First-principles data

When Zn-site Cd in monoclinic Mg₂ZnS₃ [Cc, #9] (1-in-6 replacement) is calculated with DFT (LDA), the calculated width of the largest electronic gap close to EF is 2.473 eV and the calculated HOMO-LUMO gap is 2.473 eV. We ran r2SCAN+rVV10 on a (010)-oriented orthorhombic Sc₂CoAs surface [Amm2, #38] (10.7 Å thin film) and found that its work function Φ is 3.99 eV. We ran DFT-HSE06 on Na substituting for Rb in RbSn2Br5 [Fmmm] (1 in 4) and found that its calculated width of the largest electronic gap close to EF is 3.156 eV and its calculated HOMO-LUMO gap is 3.156 eV. When undoped RbSn2Br5 (I4/mcm) is measured, the optical gap is 3.08 eV (powder, 295 K, diffuse reflectance). We ran r2SCAN+D3(BJ) on a (010)-oriented monoclinic Bi₂InO₄F surface [C2/m, #12] (3.4 Å thin film) and found that its electron affinity is 2.88 eV.